First-principles data

Crystal	Space group	Case	Functional	Remark	Result	experiment
Sc3Ru2Ga	P4/mmm, no. 123	-1% biaxial strain parallel to (001)	r2SCAN	-	electronic DOS in a window of about ±0.2 eV centered on the Fermi energy 0.460 states/eV per atom; E_strain 2.147 meV/atom; mean in-plane stress (negative in compression) -2.215 GPa	-
In3AuO6	P-1, no. 2	at 2 GPa	PBEsol	-	electron effective mass m* 0.21 m_e	-
barium aluminate	P6322, no. 182	+2.4% uniaxial strain parallel to [0001]	PBEsol	-	E_strain 4.804 meV/atom; longitudinal stress in uniaxial tension (+) or compression (−) 4.504 GPa	-
ScGaAlN3	P3m1	+3.6% shear strain between [0001] and [11-20]	PBEsol	-	theoretical direct gap Eg,dir 1.846 eV	-
Ir2GeB2	I4/mmm	-	OFR2	-	electronic DOS in a window of about ±0.2 eV centered on the Fermi energy 0.345 states/eV per atom	-
CoFe4Ni3	C2, no. 5	-	PET-OMat-S (machine-learned potential)	-	cell volume per atom 11.2 Å3/atom	-
V3Ge	Pm-3n	on the lattice of V3Sn	LDA	-	lowest optical-branch frequency at the BZ center (negative for an imaginary mode) 96.09 cm⁻¹	-
C4H3BrN2	P21/c, no. 14	at 3 GPa	PET-MAD-S 1.6+D3(BJ) (machine-learned potential)	-	lowest optical-branch frequency at the BZ center (negative for an imaginary mode) 27.57 cm⁻¹	-
NbCuAl	Imma, no. 74	using the ZrCuAl cell parameters	r2SCAN+rVV10	-	theoretical band gap 0.00 eV	-
Ta2SiC	P63/mmc	-	PBEsol	-	cell volume per atom 13.5 Å3/atom	-
ZrMnIrGe	F-43m	-	r2SCAN	-	hole eff. mass (directional harmonic avg.) 0.312 m_e; polycrystalline shear modulus in the Voigt-Reuss-Hill approximation 86.35 GPa; E_Hill 228.0 GPa; stiffness matrix element C11 338.4 GPa; stiffness matrix element C12 147.8 GPa	-
Co2Ag2CuRu	C2/m	-	PET-OMat-S (machine-learned potential)	-	formation energy from the elements 0.40 eV atom⁻¹	-
In3Sb2As	I4/mmm, no. 139	-0.8% uniaxial strain parallel to [110]	HSE06	-	electronic DOS in a window of about ±0.2 eV centered on the Fermi energy 0.487 states/eV per atom	-
W3ZrS8	P-6m2	-	rSCAN	-	electronic DOS in a window of about ±0.4 eV centered on the Fermi energy 0.132 states/eV per atom	-
Cu3Al	Pm-3m	on the lattice of Ni3Al	EAM (force field)	-	bulk modulus B0 72 GPa	-
Lu2Co3NiSi4	C222, no. 21	-	LDA	doubtful: it includes the strain energy of another functional's geometry	formation energy from the elements -0.90 eV atom⁻¹	-
monoclinic wolframite-type CuWO4	P2/c	-	HSE06	not the ground state	magnetic moment 0.17 Bohr magnetons per atom	-
B2 IrAl	-	-	RPA@PBEsol	doubtful: it includes the strain energy of another functional's geometry	formation energy from the elements -0.95 eV atom⁻¹	formation enthalpy -0.9613 eV/atom (powder, direct synthesis calorimetry)
Ca5Bi2O2	P4/mmm, no. 123	-	SevenNet-0 (machine-learned potential)	without LO-TO splitting	maximum zone-center phonon frequency (no LO-TO splitting) 364 cm⁻¹	-
Pb4N2HBr	R-3m, no. 166	-	SevenNet-l3i5 (machine-learned potential)	-	lowest optical-branch frequency at the BZ center (negative for an imaginary mode) -139.8 cm⁻¹	-
ordered Fe3Ga0.5In0.5	P4/mmm, no. 123	-	SevenNet-0 (machine-learned potential)	-	bulk modulus B0 175 GPa	-
Ni3Ag2In	C2	at 5 GPa	PBEsol+DMFT	-	theoretical band gap 0.00 eV	-
Sc3NiGa2Al3	P-62m, no. 189	-	r2SCAN	-	cell volume per atom 17.0 Å3/atom	-
Ba2PbTiO6	Fm-3m, no. 225	+3% biaxial strain parallel to (001)	PBEsol	doubtful	lowest optical-branch frequency at the BZ center (negative for an imaginary mode) -66.05 cm⁻¹	-
Ti4PbC3	P63/mmc	-	PBEsol	-	electronic DOS in a window of about ±0.4 eV centered on the Fermi energy 0.328 states/eV per atom	-
zinc telluride	F-43m, no. 216	strained +2.4% in shear between [110] and [001]	HISS	-	electron effective mass m* 0.13 m_e	unstrained ZnTe (cubic, F-43m): electron mass 0.122 m_e
BaIrGeO6	P312, no. 149	-	optB88-vdW	-	electronic DOS in a window of about ±0.2 eV centered on the Fermi energy 0.682 states/eV per atom; spin polarisation near the Fermi level 33.96 %; maximum atom-resolved spin moment 0.696 μB	-
MnSi	Pm-3m	-	SevenNet-l3i5 (machine-learned potential)	-	cell volume per atom 11.2 Å3/atom	MnSi (P213): volume 11.82 Å³/atom (diffraction)
RhLi7	Fm-3m	+3.38% shear strain between [001] and [110]	HSE12s	-	theoretical band gap 0.00 eV	-
gold(I) fluoride	-	free-standing 2D crystal, using the TlF cell parameters	HSEsol	-	EA 5.90 eV	-
RbLiCuAs	P21/m	-	HSE06	-	cell volume per atom 26.0 Å3/atom	-
Sr2Mg2SiGe	P21/m, no. 11	-	r2SCAN	-	a 8.813 Å; unit-cell parameter b 4.545 Å; unit cell dimension c 8.813 Å; calculated density 3.456 g/cm3; ⟨dNN⟩ 2.977 Å; angle between the a and c axes of the conventional cell 117.9 degrees	-